DFT results

We ran PET-OMAD-S (machine-learned potential) on c-boron phosphide and found that its GH is 133.6 GPa, its isotropic Young's modulus in the Voigt–Reuss–Hill (VRH) scheme is 313.4 GPa, its elastic constant C11 is 300.2 GPa, its elastic constant C12 is 89.27 GPa, its elastic constant C44 is 156.6 GPa and its polycrystalline Poisson's ratio ν (Hill average) is 0.173. As measured, it has a shear modulus of 157 GPa (polycrystal, derived from nanoindentation modulus and X-ray bulk modulus), a Young's modulus of 324 GPa, a C11 of 315 GPa (cubic, single crystal, 298 K), a C12 of 100 GPa (zincblende, 298 K, Brillouin scattering), a C44 of 190 GPa (single crystal, picosecond interferometry at room temperature) and a Poisson's ratio of 0.19.
When Hf3CB2 (space group I4/mmm) is calculated with SevenNet-l3i5 (machine-learned potential), the GH is 123.9 GPa, the isotropic Young's modulus in the Voigt–Reuss–Hill (VRH) scheme is 310.9 GPa, the elastic constant C11 is 370.4 GPa, the elastic constant C12 is 202.9 GPa, the elastic constant C13 is 50.64 GPa and the elastic constant C33 is 551.3 GPa.
When Co4PtNi (space group P6/mmm) is calculated with EAM (force field), the GH is 61.76 GPa, the isotropic Young's modulus in the Voigt–Reuss–Hill (VRH) scheme is 168.6 GPa, the elastic constant C11 is 340.4 GPa, the elastic constant C12 is 181.1 GPa, the elastic constant C13 is 109.3 GPa and the elastic constant C33 is 387.8 GPa.
When Sr5MgS6 (space group C2/m) is calculated with SevenNet-0 (machine-learned potential), the GH is 24.39 GPa, the isotropic Young's modulus in the Voigt–Reuss–Hill (VRH) scheme is 62.95 GPa, the polycrystalline Poisson's ratio ν (Hill average) is 0.290, the longitudinal sound velocity vl (polycrystalline) is 4.896 km/s, the polycrystalline shear wave velocity is 2.661 km/s and the θD from the mean sound velocity is 297.2 K.
When aluminum arsenate (space group I-4) is calculated with r²SCAN, the GH is 18.37 GPa, the isotropic Young's modulus in the Voigt–Reuss–Hill (VRH) scheme is 43.28 GPa, the elastic constant C11 is 58.15 GPa, the elastic constant C12 is -14.11 GPa and the elastic constant C13 is 17.47 GPa.
We ran SevenNet-l3i5 (machine-learned potential) on MnCuP4 (space group P2/m) and found that its GH is 48.13 GPa, its isotropic Young's modulus in the Voigt–Reuss–Hill (VRH) scheme is 128.0 GPa, its polycrystalline Poisson's ratio ν (Hill average) is 0.330, its longitudinal sound velocity vl (polycrystalline) is 6.270 km/s, its polycrystalline shear wave velocity is 3.162 km/s and its θD from the mean sound velocity is 438.6 K.
We ran PET-OMAD-S (machine-learned potential) on ordered In0.25Al0.75Sb0.25As0.75 (space group P3m1) and found that its GH is 29.38 GPa, its isotropic Young's modulus in the Voigt–Reuss–Hill (VRH) scheme is 75.58 GPa, its elastic constant C11 is 99.44 GPa, its elastic constant C12 is 43.68 GPa, its elastic constant C13 is 30.69 GPa and its elastic constant C33 is 121.6 GPa.
We ran GGA-PBEsol on ordered YSb0.75As0.25 (space group Pm-3m) and found that its GH is 41.82 GPa, its isotropic Young's modulus in the Voigt–Reuss–Hill (VRH) scheme is 104.4 GPa, its max. Γ phonon freq. (computed cell) is 190.6 cm-1, its enthalpy of mixing ΔH_mix from the Fm-3m end members YSb and YAs is 39.42 meV per atom, its polycrystalline Poisson's ratio ν (Hill average) is 0.248 and its longitudinal sound velocity vl (polycrystalline) is 4.555 km/s.
We ran SevenNet-l3i5 (machine-learned potential) on InCuSnS3 (space group P21/m) and found that its GH is 12.39 GPa, its isotropic Young's modulus in the Voigt–Reuss–Hill (VRH) scheme is 33.12 GPa, its polycrystalline Poisson's ratio ν (Hill average) is 0.336, its longitudinal sound velocity vl (polycrystalline) is 3.130 km/s, its polycrystalline shear wave velocity is 1.555 km/s and its θD from the mean sound velocity is 187.6 K.
We ran PET-OMat-S (machine-learned potential) on V2WIn (space group P4/mmm) and found that its GH is 73.44 GPa, its isotropic Young's modulus in the Voigt–Reuss–Hill (VRH) scheme is 190.3 GPa, its elastic constant C11 is 239.4 GPa, its elastic constant C12 is 106.6 GPa, its elastic constant C13 is 127.2 GPa and its elastic constant C33 is 199.5 GPa.
When TaRh2Al3 (space group P4/mmm) is calculated with PET-MAD-S 1.6 (machine-learned potential), the GH is 100.9 GPa, the isotropic Young's modulus in the Voigt–Reuss–Hill (VRH) scheme is 252.5 GPa, the elastic constant C11 is 315.1 GPa, the elastic constant C12 is 95.43 GPa, the elastic constant C13 is 109.2 GPa and the elastic constant C33 is 269.6 GPa.
We ran PET-MAD-S 1.6 (machine-learned potential) on ordered Zn0.25Cd0.75AsP (space group P1) and found that its GH is 23.79 GPa, its isotropic Young's modulus in the Voigt–Reuss–Hill (VRH) scheme is 60.36 GPa, its max. Γ phonon freq. (computed cell) is 358.3 cm-1, its enthalpy of mixing ΔH_mix from the I212121 end members CdAsP and ZnAsP is 7.635 meV per atom, its polycrystalline Poisson's ratio ν (Hill average) is 0.268 and its longitudinal sound velocity vl (polycrystalline) is 3.890 km/s.